AM05 gives CaAuSb(11-20) (space group P63mc) (9.3-Å-thick slab) an electron affinity of 3.16 eV.
DFT-HSE06 gives Ta substituting for Sc (site 1 of 5) in Sc12TiAl3 (space group P4/mmm) (1 in 24) a density of states within about 0.4 eV of the Fermi level of 0.984 states/eV per atom.
vdW-DF2 predicts that Zn substituting for Co in Fe2CoPd9 (space group P4/mmm) (1 in 4) (remark: doubtful: it includes the strain energy of another functional's geometry) has a substitution energy of -1.20 eV.
DFT-PBEsol gives PbSn4Se5(100) (space group C2/m) (18.3-Å-thick slab) (remark: doubtful: the cells may differ in a second way, such as a distortion that only some of them made, so their differences needn't come from the stated change) a work function of 4.55 eV.
DFT-PBEsol gives the (010) surface of SnSi6C (space group Cm) (7.3 Å film) a surface energy of 1.05 J/m2.
r2SCAN+SOC predicts that a neutral Sb interstitial in HfZrSbAs (space group P-3m1) (32-atom cell, from the pure elements) (remark: doubtful: it includes the strain energy of another functional's geometry) has a formation energy of 4.85 eV.
BEEF-vdW predicts that Ga4SiO8(001) (space group C2/m) (22.6-Å-thick slab) has an ionization potential of 6.90 eV.
r2SCAN+rVV10 predicts that the point defect Hf_Ti (next to 4 Co, 4 Mo and 6 Ti) in Ti4MoCo3 (space group P4/mmm) (1 out of 16) has a substitution energy of 0.38 eV.
DFT-r2SCAN predicts that Ba9Ga4(110) (space group I4/m) (9.4-Å-thick slab) has a surface energy of 0.53 J/m2.
DFT-r2SCAN predicts that V10Mn(001) (space group C2/m) (4.9-Å-thick slab) (remark: doubtful) has a density of states within about 0.2 eV of the Fermi level of 0.771 states/eV per atom, a spin polarisation near the Fermi level of -8.96 % and a largest spin moment on one atom of 2.260 μB.
B1WC predicts that β-Li3TaO4 (space group C2/c) has a computed widest gap near the Fermi level of 6.107 eV and a computed gap between filled and empty levels of 6.107 eV. In the lab, it shows a smallest direct gap of 4.85 eV (diffuse reflectance).
DFT-HSE06 predicts that BaSr3Mg2S4Br4 (space group Amm2) has a computed band gap of 3.52 eV.
SOGGA predicts that Mg15Rh3CuHg2 (space group C2/m) has a volume of 19.5 Å³/atom.
r2SCAN+D3(BJ) gives an atomically thin sheet of Bi3Se4 (space group R-3m) (2 layers thick) a work function of 4.62 eV.
TM predicts that the point defect v_Zn⁰ (site 1 of 2) in HfTiIr4Zn2 (space group P4/mmm) (32-atom cell, chemical potentials of the pure elements) (remark: doubtful: it includes the strain energy of another functional's geometry) has a formation energy of 2.72 eV.
DFT-PBEsol predicts that the point defect v_Sb⁰ (site 4 of 4) in In5AlAs2Sb4 (space group P1) (36-atom cell, chemical potentials of the pure elements) (remark: doubtful) has a formation energy of 2.50 eV.